DFT results

Crystal & Space group & System & Functional & Remark & Result & experiment \\
\hline
Ca1 La1 Tl2 & Fm-3m & - & r2SCAN meta-GGA & - & calculated energy gap 0.0 eV & - \\
PbMg15Te16 & I-43m & - & r2SCAN meta-GGA & - & theoretical density 3.93 g cm⁻³; E_compound − E_competing phases 24 meV/atom; cohesion energy 3.03 eV per atom & - \\
S52 Ti27 & C2 & - & r2SCAN+rVV10 & the magnetic order is undecided & magnetic moment per atom 0.0 μ_B/atom & - \\
B2 Cr1 Nb3 Si1 W1 & Fmm2 & - & DFT-LDA & - & volume 13 Å³/atom & - \\
Ag2 Ga3 Mg2 Na1 S8 & Pc & (100) face & r2SCAN meta-GGA & - & surface energy γ 0.5 J m⁻² & - \\
Cd1 Te4 Zn3 & P-43m & - & r2SCAN+rVV10 & - & magnetic moment per atom 0.0 μ_B/atom & - \\
Na1 Ni2 O4 & P21/m & - & r2SCAN+U & the magnetic order is undecided & largest site-resolved magnetic moment 0.94 μ_B; magnetization 0.15 T; energy by which FM order is favored over the best competing order 0.0 meV per magnetic atom & - \\
Cu3 Li3 P4 W1 & P-43m & - & r2SCAN+rVV10 & - & theoretical density 4.86 g cm⁻³; E_compound − E_competing phases -11 meV/atom; cohesion energy 4.12 eV per atom & - \\
C56 La9 & C2/m & - & GGA-PBEsol & - & magnetic moment per atom 0.0 μ_B/atom & - \\
C2 Zr3 & R-3m & - & RPA on RPBE's orbitals, for r2SCAN+rVV10's lowest face & - & surface energy γ (RPA) 1.60 J m⁻² & - \\
NaCl-type barium oxide & - & - & HSE06 hybrid DFT & - & volume 21 Å³/atom & - \\
Ca1 Cu1 P1 & P63/mmc & - & HSE06 hybrid DFT & - & calculated energy gap 0.4 eV & Ca1 Cu1 P1 (hexagonal, planar Cu-P sheets, P63/mmc): band gap 0.9 eV (film, optical transmission and reflection) \\
B3 Re2 & R-3m & - & r2SCAN meta-GGA & - & bulk modulus 347 GPa & - \\
Ga(SO4)F & C2/c & (110) surface & HSE06, as a correction to r2SCAN+rVV10 & about 1.2 eV less on a face of like energy & IP_HSE06 11.32 eV; hybrid-functional (HSE06) electron affinity at the most stable facet 4.66 eV & - \\
ScAl7P8 & P3m1 & - & r2SCAN+rVV10 & - & enthalpy of formation -0.7 eV per atom & - \\
Au1 Ge5 Pt5 Sn1 Ti5 Y1 & Pmm2 & - & r2SCAN meta-GGA & - & theoretical density 9.78 g cm⁻³; E_compound − E_competing phases 73 meV/atom; cohesion energy 5.46 eV per atom & - \\